According to r²SCAN, a substitutional aluminum impurity at the silicon site (next to 3 C) in rhombohedral Si3C (R3m) (sublattice concentration 1/21) has an electronic DOS in a window of about ±0.4 eV centered on the Fermi energy of 0.129 states/eV per atom. At the GGA-PBE level, rhombohedral ordered In0.5Al0.5P0.5Sb0.5 (R3m) shows a calculated minimum direct energy gap of 0.167 eV. According to SevenNet-l3i5 (machine-learned potential), trigonal Ba2CaTa3O9 (P-3m1) has a shear modulus (VRH average) of 65.83 GPa, a Hill-averaged Young's modulus of 176.3 GPa, a frequency of the highest optical mode at Γ in the computed cell of 651.5 cm⁻¹, an enthalpy of mixing ΔH_mix from the Pm-3m end members BaTaO3 and CaTaO3 of 3.645 meV per atom, a Poisson's ratio (Voigt–Reuss–Hill average) of 0.339 and an aggregate compressional wave velocity VP of 5.790 km/s. According to PBE+D3, hexagonal La2AgCuSi2(11-20) (P-6m2) (8.5 Å thin film) has a work function of 3.4 eV. According to GGA-PBEsol, tetragonal CdZn2S2Se(100) (I-4m2) (5.9 Å thin film) has an E_vac − E_CBM of 3.9 eV. At the GGA-PBE level, NiAs-type CrSb(11-20) (8.0 Å thin film) shows a net magnetic moment μ of 1.5 μ_B/atom. At the r²SCAN level, a neutral lithium-site vacancy in cubic LiMg2Pt (Fm-3m) (32-atom supercell) shows a mean outward relaxation of the nearest neighbours around the defect of -0.101 Å and a maximum change in position of a host atom of 0.101 Å. According to r²SCAN, tetragonal LaScAs2O8 (I-4m2) has a calculated VBM–CBM gap of 3.9 eV. According to PW91, a neutral tin-site vacancy (site 6 of 7) in trigonal ordered Sn0.875Si0.125 (P3m1) (32-atom simulation cell, Si-rich chemical potentials) (remark: doubtful) has an E_f of 1.5 eV. According to GGA-PBEsol, rhombohedral ordered AlP0.6As0.4(11-20) (R3m) (3.9 Å thin film) has a surface energy γ of 0.7 J/m2. At the LDA level, α-cristobalite GeO2(001) (7.2 Å thin film) shows an ionization potential (IP) of 8.2 eV. At the r²SCAN level, a neutral Te-on-Th antisite in ThSbTe (P4/nmm) (24-atom cell) shows an electronic DOS in a window of about ±0.4 eV centered on the Fermi energy of 0.402 states/eV per atom. According to GGA-PBE, a neutral arsenic-site vacancy (next to 2 Al and 2 Ga) in monoclinic Ga4Al2P3As3 (Cm) (36-atom supercell) has a calculated max. energy gap near EF of 0.238 eV and a calculated energy gap between occupied and unoccupied states of 0.000 eV. At the rev-vdW-DF2 level, a substitutional aluminum impurity at the silicon site (site 2 of 2) in Fe2P-type Pd2Si (dopant: Al, 11.1%) shows an electronic DOS in a window of about ±0.4 eV centered on the Fermi energy of 0.243 states/eV per atom. According to MACE-MPA-0+D3(BJ) (machine-learned potential), chalcopyrite AgInS2 has a V/N of 24 Å3/atom. In experiments on it, the volume is 24.16 Å³/atom (diffraction). At the GGA-PBE level, a substitutional phosphorus impurity at the silicon site (site 5 of 6) in monoclinic MoSi3C4 (Cm) (sublattice concentration 1/12) shows an electronic DOS in a window of about ±0.4 eV centered on the Fermi energy of 0.253 states/eV per atom.